Crystal, Symmetry, Case, Functional, Remark, Result, experiment
Sn3HfS6Se2, "C2/m, no. 12", -, evGW0@r2SCAN, -, calculated direct band gap 1.399 eV, -
InAuAt4, "I-4, no. 82", constrained to the AgInAt4 lattice, DFT (r2SCAN), -, frequency of the lowest Γ-point optical mode (negative values denote imaginary frequencies) 12.96 1/cm, -
TiGe, "Cmcm, no. 63", constrained to the ZrGe lattice, hybrid DFT (HSE06), -, density of states within about 0.2 eV of the Fermi energy 0.498 states/eV per atom; ⟨vF⟩ 3.058 10⁵ m/s, -
Ti2ZrScAs2, "I4mm, no. 107", -, DFT (LDA), -, volume per atom 16.7 A^3/atom, -
beta-plumbic oxide, -, uniaxially strained by +1.5% along [100], hybrid DFT (HSE06), -, volume per atom 13.9 A^3/atom, unstrained PbO2 (P42/mnm): volume 13.88 Å³/atom (diffraction)
LaRb2CsI6, "R3, no. 146", -, PBEsol+SOC, doubtful: it includes the strain energy of another functional's geometry, E_form -1.66 eV/atom, -
AuLa3S6, "P-1, no. 2", "biaxial ε∥ = -1.2%, (001) plane", DFT (r2SCAN), -, calculated direct band gap 1.241 eV, -
TiNb3C2, P3m1, -, hybrid DFT (HSE06), -, density of states within about 0.2 eV of the Fermi energy 0.504 states/eV per atom, -